Calculations on hexagonal Co<sub>6</sub>Ge<sub>2</sub>Si (No. 189) with HSE06 (remark: doubtful: the cell isn't fully relaxed) yield a volume of 13 A^3/atom.

With PBEsol, we obtain for Ba2CaLa3Ge3Sn3 (C2) a volume of 30 A^3/atom.

With PBEsol, we obtain for rhombohedral BaBiO<sub>3</sub> (No. 148) a volume of 16 A^3/atom. Measurements on it find a volume of 16.58 Å³/atom (diffraction).

Calculations on Ti2CO (P4/mmm) with MS0 yield a volume of 10 A^3/atom.

With r2SCAN, we obtain for orthorhombic CFe<sub>2</sub> (No. 57) a volume of 9 A^3/atom.

Calculations on tetragonal AcBrO (No. 129) with PBEsol yield a volume of 22 A^3/atom. In the lab, AcBrO (P4/nmm) shows a volume of 22.62 Å³/atom (diffraction).

With PBEsol, we obtain for orthorhombic B<sub>3</sub>NbSc (No. 63) a volume of 10 A^3/atom.

Calculations on monoclinic Co<sub>4</sub>CuFePd<sub>3</sub>Pt<sub>3</sub> (No. 6) with r2SCAN yield a volume of 13 A^3/atom.

Calculations on monoclinic N<sub>5</sub>Ti<sub>6</sub> (No. 12) with r2SCAN+D3(BJ)-ATM yield a volume of 10 A^3/atom.

With r2SCAN, we obtain for tetragonal As<sub>2</sub>CuPtSr (No. 129) a volume of 20 A^3/atom.

Calculations on cubic AlCuFeTi (No. 216) with EAM (force field) yield a volume of 14 A^3/atom.

Calculations on monoclinic BrF<sub>2</sub>HgRb (No. 11) with PBEsol yield a volume of 26 A^3/atom.

With r2SCAN, we obtain for cubic GaMn<sub>2</sub>Mo (No. 225) (remark: doubtful) a volume of 14 A^3/atom.

Calculations on monoclinic ordered AgIn<sub>0.5</sub>Ga<sub>0.5</sub>SeTe (No. 5) with HSE06 yield a volume of 30 A^3/atom.

With MEAM (force field), we obtain for cubic Fe (No. 225) a volume of 12 A^3/atom. As measured, Fe (Fm-3m) has a volume of 11.58 Å³/atom (diffraction).

Calculations on orthorhombic ordered Ta<sub>0.5</sub>Nb<sub>0.5</sub>Ni (No. 74) with MACE-MPA-0 (machine-learned potential) yield a volume of 15 A^3/atom.

Calculations on Zr4Cu4AlGa3 (P-43m) with PBEsol yield a volume of 17 A^3/atom.

With r2SCAN, we obtain for WPtNi (I4mm) a volume of 14 A^3/atom.

Calculations on CaAl2Se4 (I422) with PBEsol yield a volume of 24 A^3/atom.

With MEAM (force field), we obtain for tetragonal Co<sub>2</sub>Pt (No. 139) a volume of 13 A^3/atom.

With TM, we obtain for SrAs2Se3S (P1) a volume of 27 A^3/atom.

Calculations on trigonal Ni<sub>5</sub>Pd (No. 164) with r2SCAN+rVV10 yield a volume of 11 A^3/atom.

Calculations on monoclinic AgNi<sub>2</sub>Sn<sub>4</sub> (No. 12) with r2SCAN yield a volume of 20 A^3/atom.

Calculations on monoclinic AuHgNi<sub>10</sub> (No. 12) with PBEsol yield a volume of 12 A^3/atom.

Calculations on orthorhombic Au<sub>2</sub>PRbSe<sub>4</sub> (No. 23) with HSE06 yield a volume of 31 A^3/atom.

Calculations on tetragonal FeNi<sub>2</sub>W (No. 123) with r2SCAN yield a volume of 11 A^3/atom.

Calculations on La2STe2 (Cmc21) with r2SCAN yield a volume of 34 A^3/atom.

Calculations on rhombohedral AgAs<sub>2</sub>Rb<sub>5</sub> (No. 166) with PET-OMat-S (machine-learned potential) yield a volume of 38 A^3/atom.

With HSE06, we obtain for triclinic Mg<sub>2</sub>O<sub>2</sub>S<sub>3</sub>Zn<sub>3</sub> (No. 1) a volume of 17 A^3/atom.

With r2SCAN, we obtain for Hf5ZrSi3 (Amm2) a volume of 19 A^3/atom.

Calculations on Sc4TiSb5 (I4/mmm) with PBEsol yield a volume of 24 A^3/atom.

With PBEsol, we obtain for monoclinic ordered ZnSe<sub>0.2</sub>Te<sub>0.8</sub> (No. 8) a volume of 27 A^3/atom.